* platinum nickel silicide (PtNiSi$_2$) (Pmn2$_1$): PET-OMat-S (machine-learned potential) mean atomic volume 13.8 Å^3/atom
* In2AlGaSb4 (Pm), 2 + 2 superlattice: PET-OMAD-S (machine-learned potential) mean atomic volume 31.7 Å^3/atom
* InGa$_3$As$_2$Sb$_2$ (Pm): PBEsol mean atomic volume 26.9 Å^3/atom
* hcp palladium: MEAM (force field) mean atomic volume 14.7 Å^3/atom [expt.: Pd (Fm-3m): volume 14.71 Å³/atom (diffraction)]
* RbSnBr3 (Pm-3m): LDA mean atomic volume 36.5 Å^3/atom
* intermetallic Co$_6$NiPd (Pmm2), 1/1 SL: SevenNet-l3i5 (machine-learned potential) mean atomic volume 11.5 Å^3/atom
* TaWMo$_2$As$_2$P$_2$ (Pmm2), 2/2 SL: r²SCAN mean atomic volume 15.6 Å^3/atom
* CuAu-ordered Ga$_2$PAs: PET-OMat-S (machine-learned potential) mean atomic volume 22.3 Å^3/atom
* intermetallic CoTa$_2$ (Fm$\bar{3}$m): EAM (force field) mean atomic volume 16.9 Å^3/atom [expt.: CoTa2 (I4/mcm): volume 15.49 Å³/atom (diffraction)]
* rocksalt cesium chloride: PBEsol mean atomic volume 41.1 Å^3/atom [expt.: volume 43.24 Å³/atom (diffraction)]
* hafnium titanium zirconium nitride (HfTiZr$_2$N$_4$) (Pmm2), 1/1 SL: PBEsol mean atomic volume 11.1 Å^3/atom
* strontium calcium hydride (SrCaH$_4$) (P4/mmm), 1/1 SL: r2SCAN+D3(BJ) mean atomic volume 14.7 Å^3/atom
* HfTiMo$_2$CN$_3$ (P3m1), 1/1 SL: PBE mean atomic volume 10.7 Å^3/atom
* Si2CGe (Pmn21): GFN1-xTB (tight binding) mean atomic volume 17.0 Å^3/atom
* indium gallium aluminum phosphide (In$_2$GaAlP$_4$) (Pmm2): LDA mean atomic volume 22.2 Å^3/atom
* CdZnSeS (Pmm2), 3 + 3 superlattice: PBE mean atomic volume 24.7 Å^3/atom
* L12 NbCo$_3$ (Pm$\bar{3}$m): PBEsol mean atomic volume 11.5 Å^3/atom
* NbWS$_3$Te (P3m1), 2/2 SL: rev-vdW-DF2 mean atomic volume 20.2 Å^3/atom
* indium aluminum nitride (InAlN$_2$) (P3m1): vdW-DF-cx mean atomic volume 13.0 Å^3/atom
* tantalum niobium carbide (TaNbC$_2$) (Pmma): PET-OMat-S (machine-learned potential) mean atomic volume 11.3 Å^3/atom
* Pb2Sn2TeSSe2 (P4/mmm, No. 123), 3 + 3 superlattice: rev-vdW-DF2 mean atomic volume 30.3 Å^3/atom
* cubic perovskite CsCdBr3 (Pm-3m): PET-MAD-S 1.6 (machine-learned potential) mean atomic volume 33.9 Å^3/atom [expt.: volume 30.28 Å³/atom (diffraction)]
* Al2SbAs (P-4m2), 1 + 1 superlattice: PET-OMAD-S+D3(BJ) (machine-learned potential) mean atomic volume 25.1 Å^3/atom
* In$_3$AlPNSb$_2$ (Pmm2), 2/2 SL: PET-OMAD-S (machine-learned potential) mean atomic volume 24.9 Å^3/atom